Calculated properties

Task: estimate the r²SCAN+rVV10 result for Sn₃SeTe₂ (space group P3̄m1, #164) (with the lattice vectors of Ge₃SeTe₂) (remark: doubtful: differences from other cells or methods may come from unequal k-meshes, smearings or other settings).
Answer: bulk modulus B 90 GPa

Q: What does rVV10 give for C₂H₆Br₅SeTa (space group Cmc2₁, #36)?
A: The hole conductivity effective mass (directional harmonic mean) is 2.045 m_e.

Task: estimate the DFT-r2SCAN result for the Mg-Rh-Pd-Ag compound Mg₄RhPd₂Ag (space group R3̄m, #166) (ε_biax = +2% in the (0001) plane).
Answer: out-of-plane strain normal to (0001) -1.093 %

Task: estimate the DFT-r2SCAN result for MgSnP₂O₈ (space group C2/m, #12) (ε_biax = -1% in the (010) plane).
Answer: a-axis length 7.829 angstrom, cell parameter along the b axis 5.284 angstrom, c 6.474 angstrom, mass per unit volume 4.130 g/cm3, avg. NN distance r_NN 1.602 angstrom and minimum first-shell coordination distance d_min of Mg 1.953 angstrom

Q: What does DFT-r2SCAN give for the calcium copper fluoride Ca₂CuF₈ (space group C2/m, #12) (ε_biax = +1% in the (010) plane)?
A: The magnetization M is 0.09 μ_B/atom.

Q: What does DFT-r2SCAN give for WTeO6 (space group P4/mmm)?
A: The volume is 13.5 A^3/atom.

Q: What does optPBE-vdW give for the Ru-Rh-Al compound RuRh₃Al₄ (space group P4/mmm, #123)?
A: The mean density of states in a window of roughly ±0.2 eV centred on E_F is 0.188 states/eV per atom.

Q: What does DFT (LDA) give for L12 ScIr₃?
A: The bulk modulus B is 289 GPa.

Task: estimate the revTPSS result for ZrMo₂Si₃C₆ (space group P3m1, #156).
Answer: mean density of states in a window of roughly ±0.4 eV centred on E_F 0.320 states/eV per atom

Task: estimate the DFT-PBEsol result for BiSb₃S₆ (space group C2/c, #15).
Answer: volume 22.9 A^3/atom

Q: What does DFT-r2SCAN give for the lanthanum iron cobalt carbide LaFe₂CoC (space group P4/mmm, #123)?
A: The mass per unit volume is 7.622 g/cm3, the avg. NN distance r_NN is 2.229 angstrom, the a-axis length is 4.110 angstrom, the c is 4.146 angstrom and the mean distance d_avg of the 12 nearest atoms from the La site is 2.915 angstrom.

Task: estimate the DFT-r2SCAN result for K₂TeO₂F₄ (space group I4/m, #87).
Answer: enthalpy of formation -2.27 eV atom⁻¹

Q: What does DFT-PBEsol give for the lutetium molybdenum oxide LuMoO₄ (space group C2/c, #15)?
A: The magnetization M is 0.16 μ_B/atom.

Q: What does SevenNet-0 (machine-learned potential) give for BiAlF6 (space group R-3)?
A: The C44 is 32.63 GPa, the Poisson's ratio ν_H in the Hill approximation is 0.132, the polycrystalline longitudinal elastic wave velocity v_l is 3.167 km/s, the shear sound speed (polycrystalline) is 2.063 km/s and the Debye temperature derived from elastic moduli is 268.6 K.

Q: What does MACE-MPA-0 (machine-learned potential) give for the lead telluride PbTe₂ (space group I4/mcm, #140)?
A: The volume is 34.5 A^3/atom.

Task: estimate the DFT (LDA) result for CsPbCO3H (space group P-6m2) (at 4.5 GPa).
Answer: volume 15.5 A^3/atom

Task: estimate the DFT (LDA) result for Cd₃STe₂ (space group Imm2, #44).
Answer: average electron effective mass 0.05 m_e

Q: What does DFT-r2SCAN give for the hafnium titanium niobium nitride Hf₂Ti₂NbN₅ (space group R3̄m, #166) (ε_biax = +1.2% in the (0001) plane)?
A: The out-of-plane strain normal to (0001) is -0.932 %.

Q: What does MACE-MPA-0 (machine-learned potential) give for TiGeO4 (space group I-4)?
A: The enthalpy of formation is -2.48 eV atom⁻¹.

Q: What does DFT-HSE06 give for Al₈P₂As₄BiSb (space group I4̄2m, #121) (with the lattice vectors of Ga₈P₂As₄BiSb)?
A: The calculated energy gap is 1.42 eV.

Q: What does vdW-DF-cx give for TaNb2MoS8 (space group P-6m2) (+4.5% uniaxial strain along [1-100])?
A: The mean density of states in a window of roughly ±0.4 eV centred on E_F is 0.538 states/eV per atom.

Q: What does DFT-HSE06 give for SrCaZnP2 (space group Cmc21) (-3% biaxial strain in the (001) plane, other dimensions held)?
A: The calculated E_g^dir is 1.896 eV, the energy relative to the unstrained structure is 22.19 meV atom⁻¹ and the avg. in-plane stress (+ = tension) is -5.297 GPa.

Task: estimate the SevenNet-0 (machine-learned potential) result for the Nb-Pd compound Nb₃Pd (space group Pm3̄n, #223).
Answer: bulk modulus B 194 GPa

Q: What does PBEsol+SOC give for GdCoC2 (space group Cc)?
A: The mean density of states in a window of roughly ±0.2 eV centred on E_F is 0.306 states/eV per atom, the maximum local spin moment is 6.722 μB and the magnitude of the largest atomic orbital magnetic moment is 0.038 μB.

Task: estimate the DFT-PBEsol result for ordered Hf₀.₇₅Ti₀.₂₅O₂ (space group I4̄2m, #121).
Answer: enthalpy of formation -3.42 eV atom⁻¹

Q: What does DFT-r2SCAN give for the lanthanum indium selenide La₄In₅Se₁₃ (space group Pbam, #55) (with the lattice vectors of La₄In₅S₁₃)?
A: The Debye temperature derived from elastic moduli is 233.3 K.

Q: What does DFT (LDA) give for AgLa₂O₃H (space group Immm, #71)?
A: The mean density of states in a window of roughly ±0.2 eV centred on E_F is 0.111 states/eV per atom.

Task: estimate the MACE-MPA-0 (machine-learned potential) result for the cadmium gallium bismuth oxide Cd₂GaBiO₆ (space group R3, #146) (with the lattice vectors of Mg₂GaBiO₆).
Answer: bulk modulus B 242 GPa

Q: What does DFT-r2SCAN give for Ba₃SiBr₂ (space group Immm, #71) (with the lattice vectors of Ba₃SiCl₂)?
A: The calculated energy gap is 0.00 eV.

Task: estimate the DFT-HSE06 result for the sodium lithium zinc sulfide NaLiZnS₂ (space group P3m1, #156) (ε_biax = +0.75% in the (0001) plane).
Answer: calculated energy gap 2.97 eV
Experimentally, unstrained NaLiZnS2 (alloy, P-3m1) has a band gap of 3.41 eV (UV-Vis transmission).

Task: estimate the DFT-r2SCAN result for the potassium magnesium bismuth iodide KMgBiI₆ (space group P312, #149).
Answer: bulk modulus B 12 GPa

Task: estimate the DFT-PBEsol result for alpha-CdSO4 (space group Pmn21).
Answer: low-frequency dielectric constant 8.8